intermetallic RuIr6Ag3 [P3m1] / MACE-MPA-0 (machine-learned potential) / formation energy 0.17 eV/atom
CrSi [P213] / OFR2 / formation energy -0.21 eV/atom; vs lab value: formation enthalpy = -53.3 kJ/mol (298 K, Knudsen effusion mass spectrometry)
intermetallic MnCo2Pt9 [P4/mmm] / TM (remark: doubtful: it includes the strain energy of another functional's geometry) / formation energy -0.18 eV/atom
intermetallic CeIrAl4Ga2 [P4/mmm] / mBEEF (remark: doubtful: a missing or small moment may come from starting with too little spin, or none) / formation energy -0.68 eV/atom
Ag2HgZrS2Te2 [C2] / r²SCAN / formation energy -0.53 eV/atom
gallium aluminum antimonide Ga2Al3Sb5 [Cm] / SCAN+rVV10 (remark: doubtful: it includes the strain energy of another functional's geometry) / formation energy -0.16 eV/atom
calcium copper iron phosphide CaCuFeP2 [I-4m2] / vdW-DF2 (remark: not the ground state; doubtful: it relaxed to a cell whose proportions differ from the given one's by over 8%) / formation energy -0.53 eV/atom
intermetallic Sc5CoGa4 [P4/mmm] / MS-PBEl (remark: doubtful: it includes the strain energy of another functional's geometry) / formation energy -0.59 eV/atom
HfTeSe4 [C2/m] / MS2 (remark: doubtful: it includes the strain energy of another functional's geometry) / formation energy -0.68 eV/atom
wurtzite-stannite Cu2ZnSnS4 / optB88-vdW (remark: doubtful: it includes the strain energy of another functional's geometry) / formation energy -0.58 eV/atom; vs lab value: Cu2ZnSnS4 (I-4): formation enthalpy = -468 kJ/mol (at 298 K, by reaction calorimetry from simple sulphides)
InAsS2 [R-3m] / RPA@r²SCAN / formation energy -0.28 eV/atom
intermetallic Sr2SnBi2 [Immm] / PET-OMAD-S (machine-learned potential) / formation energy -0.70 eV/atom
intermetallic Pd2CuSn [Pmmn] / DFT-LDA (remark: doubtful: it includes the strain energy of another functional's geometry) / formation energy -0.40 eV/atom
titanium aluminum oxide Ti2AlO5 [Cmcm] / r²SCAN / formation energy -3.29 eV/atom
uranium antimonide USb2 [Pa-3] / DFT-LDA (remark: doubtful: it includes the strain energy of another functional's geometry) / formation energy 0.46 eV/atom; vs lab value: USb2 (P4/nmm): formation enthalpy = -0.6071 eV/atom (298.15 K, National Bureau of Standards evaluation of thermochemical data)
InAs [Cmcm] / PET-MAD-S 1.6 (machine-learned potential) (remark: doubtful) / formation energy -0.13 eV/atom; vs lab value: InAs (F-43m): formation enthalpy = -58.6 kJ/mol (298 K)